First-principles data

As measured, NiMoO4 (C2/m) has an ordered moment of 1.45 μB (for Ni, 1.5 K, neutron powder diffraction). wolframite-type NiMoO4 (P2/c) was studied in r2SCAN+U, where its maximum local magnetic moment equals 1.69 μ_B, its Js equals 0.00 T and its energy of the lowest non-ferromagnetic order relative to the ferromagnetic state equals -10 meV per magnetic atom.

Within r²SCAN, ordered Zr0.5Ti0.5Co (Fm-3m, #225) is found to have a maximum local magnetic moment of 1.47 μ_B, a Js of 0.36 T, an absolute spin polarisation at the Fermi level of 54 % and an energy of the lowest non-ferromagnetic order relative to the ferromagnetic state of 22 meV per magnetic atom.

Within r2SCAN+U, Mn3 Na2 O7 (P-1, #2) (remark: the magnetic order is undecided) is found to have a maximum local magnetic moment of 2.60 μ_B, a Js of 0.76 T and an energy of the lowest non-ferromagnetic order relative to the ferromagnetic state of 0.0 meV per magnetic atom.

Ga1 Ti5 Zn2 (I4/mmm, #139) was studied in r²SCAN (remark: the magnetic order is undecided), where its maximum local magnetic moment equals 0.57 μ_B, its Js equals 0.21 T and its absolute spin polarisation at the Fermi level equals 5 %.

Within r²SCAN, Cu1 F6 Pb1 (P-1, #2) is found to have a maximum local magnetic moment of 0.80 μ_B, a Js of 0.11 T and an energy of the lowest non-ferromagnetic order relative to the ferromagnetic state of 2 meV per magnetic atom.

Ni2Rh7 (P-31m) was studied in r²SCAN, where its maximum local magnetic moment equals 1.01 μ_B, its Js equals 0.00 T, its absolute spin polarisation at the Fermi level equals 0.00 % and its energy of the lowest non-ferromagnetic order relative to the ferromagnetic state equals -13 meV per magnetic atom.

Experimentally, LaCrGe3 (P63/mmc) has an ordered moment of 1.22 μB (hexagonal BaNiO3-type, for Cr, neutron diffraction) and a saturation moment per atom of 0.25 μB (hexagonal). LaCrGe3 (P63/mmc) was studied in r²SCAN, where its maximum local magnetic moment equals 2.78 μ_B, its Js equals 0.00 T, its absolute spin polarisation at the Fermi level equals 0.00 % and its energy of the lowest non-ferromagnetic order relative to the ferromagnetic state equals -58 meV per magnetic atom.

Within r2SCAN+U, BiV5O10 (P1) is found to have a maximum local magnetic moment of 1.40 μ_B, a Js of 0.45 T and an energy of the lowest non-ferromagnetic order relative to the ferromagnetic state of 3.5 meV per magnetic atom.

Co4 Mn3 Si1 (I4/mmm, #139) was studied in r²SCAN, where its maximum local magnetic moment equals 3.12 μ_B, its Js equals 1.69 T, its absolute spin polarisation at the Fermi level equals 99 % and its energy of the lowest non-ferromagnetic order relative to the ferromagnetic state equals 106 meV per magnetic atom.

In the lab, MnGe (P213) shows an ordered moment of 1.81 μB (for Mn, in a model of a helix of constant moment, at 1.8 K, by neutron diffraction, on a powder) and a saturation moment per atom of 1 μB (cubic B20 (FeSi type), ceramic, high-field magnetisation). Within r²SCAN, MnGe (P213) is found to have a maximum local magnetic moment of 3.19 μ_B, a Js of 0.00 T, an absolute spin polarisation at the Fermi level of 0.00 % and an energy of the lowest non-ferromagnetic order relative to the ferromagnetic state of -19 meV per magnetic atom.

Ir1 O16 Ru7 (Immm, #71) was studied in r²SCAN, where its maximum local magnetic moment equals 0.70 μ_B, its Js equals 0.03 T, its absolute spin polarisation at the Fermi level equals 6 % and its energy of the lowest non-ferromagnetic order relative to the ferromagnetic state equals -19 meV per magnetic atom.

Mg2Co5B4 (Pbam) was studied in r²SCAN, where its maximum local magnetic moment equals 1.11 μ_B, its Js equals 0.40 T, its absolute spin polarisation at the Fermi level equals 46 % and its energy of the lowest non-ferromagnetic order relative to the ferromagnetic state equals 18 meV per magnetic atom.